Task: estimate the PBEsol result for neutral interstitial vanadium in SrVZnF6 (P312) (27 atoms per supercell).
Answer: net spin magnetic moment per cell 12 μ_B and largest atomic spin magnetic moment 2.315 μ_B

Task: estimate the HLE16 result for a Hg-for-Cd substitution (site 1 of 8) in ordered CdS0.75Se0.25 (R3m) (1 of 24 replaced).
Answer: computed max. energy gap near EF 1.948 eV and computed ε(lowest unoccupied) − ε(highest occupied) 1.948 eV

Task: estimate the HISS result for a (11-20)-oriented surface of ordered Sc0.4In0.6N (R3m) (3.5 Å slab) (remark: doubtful: it includes the strain energy of another functional's geometry).
Answer: surface energy γ 1.45 J/m2

Task: estimate the HISS+SOC result for a (100)-oriented surface of ordered Si0.5Ge0.25Sn0.25 (P2/m) (20.0-Å-thick slab passivated with hydrogen).
Answer: computed electronic band gap 0.80 eV

Task: estimate the LDA result for a (11-20)-oriented surface of SrNiCuSi (R3m) (8.1 Å slab).
Answer: D(E) averaged from about 0.2 eV below to about 0.2 eV above EF 0.606 states/eV per atom

Task: estimate the PET-OMat-S (machine-learned potential) result for CrAu8Ag2 (P-1) (remark: not the ground state).
Answer: formation energy -0.02 eV per atom

Task: estimate the r²SCAN result for a neutral vacancy on the S sublattice (site 2 of 2) in Y8CSe3S4 (R-3m) (32 atoms per supercell).
Answer: mean radial shift ⟨Δr⟩ of the defect's first neighbours (negative if inward) -0.007 Å and maximum host-atom displacement 0.044 Å

Q: What does PBEsol give for SrIn2Bi (Pmmn)?
A: The computed electronic band gap is 0.00 eV.

Task: estimate the LDA result for a neutral vacancy on the Pd sublattice (10-fold site) in BaPt4Pd8 (C2/m) (26 atoms per supercell).
Answer: D(E) averaged from about 0.4 eV below to about 0.4 eV above EF 1.282 states/eV per atom

Q: What does r²SCAN give for ordered Zr5Mo0.5W0.5 (P-1)?
A: The mean atomic volume is 21.9 Å3/atom.

Task: estimate the r2SCAN-L result for BaAg2Al (P63/mmc).
Answer: D(E) averaged from about 0.4 eV below to about 0.4 eV above EF 0.555 states/eV per atom

Q: What does PBEsol give for a Zr-for-Hf substitution in Hf2FeIr2CuGa2 (P-4m2) (dopant: Zr, 25%)?
A: The D(E) averaged from about 0.4 eV below to about 0.4 eV above EF is 0.472 states/eV per atom and the spin polarization near the Fermi level is 25.00 %.

Task: estimate the HSE06 result for a (101)-oriented surface of silver mercuric iodide (Ag2HgI4) (I-42m) (22.6 Å slab).
Answer: valence band maximum below the vacuum level 6.59 eV

Task: estimate the PBEsol+DMFT result for a N-for-O substitution in ilmenite nickel titanium trioxide (R-3) (1 of 24 replaced) (remark: not the ground state).
Answer: maximum PM-phase persistent d-shell moment 1.845 μ_B and highest instantaneous on-site magnetic moment of the d electrons 1.891 μ_B

Q: What does PBEsol give for the (100) surface of AgVF6 (C2/m) (7.8 Å film)?
A: The conduction band minimum below the vacuum level is 6.47 eV.

Q: What does PBEsol give for a (10-10)-oriented surface of UPtIn (P-62m) (12.6 Å slab)?
A: The mean nearest-neighbor separation is 2.789 Å, the film thickness measured between the outermost atomic centers is 10.94 Å and the min. internuclear distance is 2.738 Å.

Q: What does r²SCAN give for a Sn-for-Ti substitution in TiRuO3 (P21/m) (1 of 8 replaced)?
A: The computed max. energy gap near EF is 0.911 eV and the computed ε(lowest unoccupied) − ε(highest occupied) is 0.911 eV.

Task: estimate the SevenNet-0 (machine-learned potential) result for Zn3Al (R-3m).
Answer: formation energy -0.01 eV per atom

Q: What does HSE06 give for a (010)-oriented surface of Ba5SnS6 (C2/m) (19.9 Å slab)?
A: The computed Eg (direct) is 2.558 eV.

Task: estimate the PBEsol result for the (0001) surface of MnNi3 (P63/mmc) (4.0 Å film).
Answer: surface energy γ 2.30 J/m2

Q: What does HSE06 give for zinc telluride (ZnTe) (P6422)?
A: The computed max. energy gap near EF is 1.278 eV and the computed ε(lowest unoccupied) − ε(highest occupied) is 1.278 eV.
Experimentally, ZnTe (F-43m) has a band gap of 2.39 eV (2 K).

Q: What does PBEsol give for TaTiSi2 (R-3m)?
A: The computed electronic band gap is 0.00 eV.

Task: estimate the PBEsol result for the (111) surface of NpH2 (Fm-3m) (5.9 Å film) (remark: not the ground state).
Answer: film thickness measured between the outermost atomic centers 4.708 Å and min. internuclear distance 2.162 Å

Task: estimate the HSE06 result for AlGaSeSTe (Cc).
Answer: formation energy -0.79 eV per atom